{"compound": "hcp Ta", "method": "rev-vdW-DF2", "atomic volume [Å³ per atom]": 18.5, "experiment": "Ta (P-421m): volume 18.34 Å³/atom (diffraction)"}
{"compound": "hexagonal WO3", "space_group": "P6/mmm", "system": "-1% uniaxial strain along [11-20]", "method": "DFT (PBE)", "E(ε) − E(0) [meV/atom]": 1.848, "axial stress under uniaxial loading (tensile positive) [GPa]": -3.573}
{"compound": "Mn2Ni4HgSi", "space_group": "R-3m, #166", "method": "SevenNet-l3i5 (machine-learned potential)", "lowest q = 0 optical phonon frequency ν_opt (minus sign if imaginary) [cm^-1]": 68.65}
{"compound": "Ba3WO6", "space_group": "R-3, #148", "system": "(0001) biaxial strain, ε = +0.8%", "method": "DFT (r2SCAN)", "cell parameter a [Å]": 10.40, "c-axis lattice parameter [Å]": 11.92, "ρ [g/cm³]": 6.170, "nearest-neighbor distance averaged over all atoms [Å]": 2.153, "shortest center-to-vertex distance in the W coordination polyhedron [Å]": 1.946, "maximum first-shell bond length around tungsten [Å]": 1.954}